First-principles data

formula  symmetry  case  method  remark  result  lab value
ordered Sn0.125Si0.875  R3, no. 146  in the GeSi7 lattice  r²SCAN  -  near-Fermi-level density of states (DOS, window half-width ≈ 0.2 eV) 0.066 states/eV per atom  -
niobium oxide trichloride  P-421m, no. 113  -  r²SCAN+D3(BJ)  -  unit cell dimension a 10.86 angstrom; mass density 3.123 g/cm³  a = 10.896, c = 3.948 Å (X-ray diffraction); NbOCl3 (P42/mnm): density 3.05 g/cm³
quartz (silicon(IV) oxide)  P3121, no. 152  -  GGA-PBE  -  volume 13 A^3/atom  volume 12.58 Å³/atom (diffraction)
BaAlSi  P-6m2, no. 187  under biaxial strain of -1.5% in the (0001) plane  r²SCAN+D3(BJ)  -  near-Fermi-level density of states (DOS, window half-width ≈ 0.2 eV) 0.460 states/eV per atom; mean magnitude of the group velocity on the Fermi surface 4.966 10⁵ m/s; total energy per atom referenced to zero strain 5.879 meV atom⁻¹; mean biaxial stress (tension positive) -2.368 GPa  -
Zr10AlCd6Sn  P-31m  -  SevenNet-l3i5 (machine-learned potential)  without LO-TO splitting  highest optical phonon frequency at Γ 242 cm^-1  -
GeSSe  P2/m, no. 10  -  PBE+D3(BJ)  without LO-TO splitting  highest optical phonon frequency at Γ 345 cm^-1  -
AgLiTa2O6  Cmmm, no. 65  -  GGA-PBE  without LO-TO splitting  highest optical phonon frequency at Γ 859 cm^-1  -
ordered Hf0.25Ti0.75Si2  Amm2, no. 38  under biaxial strain of -2% in the (100) plane  GGA-PBEsol  -  near-Fermi-level density of states (DOS, window half-width ≈ 0.4 eV) 0.266 states/eV per atom; total energy per atom referenced to zero strain 10.77 meV atom⁻¹; mean biaxial stress (tension positive) -5.628 GPa  -
BaSr2Ti3O9  P-3m1, no. 164  -  SevenNet-l3i5 (machine-learned potential)  -  lowest optical phonon frequency at Γ (imaginary shown as negative) -163.7 cm^-1  -
aluminum(III) oxide  R3m, no. 160  under biaxial strain of +1.5% in the (0001) plane, other dimensions fixed  SevenNet-l3i5 (machine-learned potential)  -  total energy per atom referenced to zero strain 7.537 meV atom⁻¹; mean biaxial stress (tension positive) 8.340 GPa  -
AsB3O6  C2, no. 5  -  LAK  -  heat of formation -2.3 eV/atom  -
ErSi2  P6/mmm  -3% biaxial strain in the (0001) plane, other dimensions held  r²SCAN  -  highest spin moment of any atom 2.722 μB  -
ordered InSe0.75S0.25  P3m1, no. 156  -  r²SCAN+D4  -  hole conductivity effective mass (directional harmonic mean) 0.266 m_0  -
HgAl2SiO6  P-3m1, no. 164  -  MACE-MPA-0+D3(BJ) (machine-learned potential)  without LO-TO splitting  highest optical phonon frequency at Γ 868 cm^-1  -
ScAuSi  P-6m2  -1.5% biaxial strain in the (0001) plane  SCAN  doubtful: the average over energy may be far from the value at the Fermi level itself, and can even change the other way  near-Fermi-level density of states (DOS, window half-width ≈ 0.2 eV) 0.251 states/eV per atom  -
rutile SnO2  P42/mnm  +1.5% biaxial strain in the (110) plane, other dimensions held  GGA-PBEsol  -  lowest optical phonon frequency at Γ (imaginary shown as negative) 122.3 cm^-1  -
Fe2CoPd  P4/mmm, no. 123  under biaxial strain of -4.5% in the (001) plane, other dimensions fixed  PET-OMat-S (machine-learned potential)  -  total energy per atom referenced to zero strain 36.06 meV atom⁻¹; mean biaxial stress (tension positive) -1.812 GPa  -
CoCu  Pm-3m  -  LDA  -  net magnetic moment μ 0.7 μ_B/atom  -
cadmium germanium diphosphide chalcopyrite  -  uniaxial strain ε = +0.75% along [100]  GGA-PBEsol  -  total energy per atom referenced to zero strain 0.256 meV atom⁻¹; uniaxial tensile stress (negative in compression) 0.529 GPa  -
Na2SbNO6  R32, no. 155  -  PET-OMat-S+D3(BJ) (machine-learned potential)  without LO-TO splitting  highest optical phonon frequency at Γ 1331 cm^-1  -
MnNbO2S2  Pm  at 8 GPa  GGA-PBEsol  -  net magnetic moment μ 0.5 μ_B/atom  -
Pd3In  Pm-3m, no. 221  -  GGA-PBEsol  -  bulk modulus 173 GPa  -
ferruccite (sodium borofluoride)  Cmcm, no. 63  -  PET-MAD-S 1.6 (machine-learned potential)  -  heat of formation -3.2 eV/atom  formation enthalpy -1844.7 kJ/mol (298 K)
Rh3Co3Al2  P-6m2, no. 187  -  SevenNet-l3i5 (machine-learned potential)  -  arithmetic mean of the Voigt and Reuss shear moduli 50.73 GPa; VRH Young's modulus 139.6 GPa; c11 262.1 GPa; c12 167.7 GPa; c13 135.1 GPa; c33 286.5 GPa  -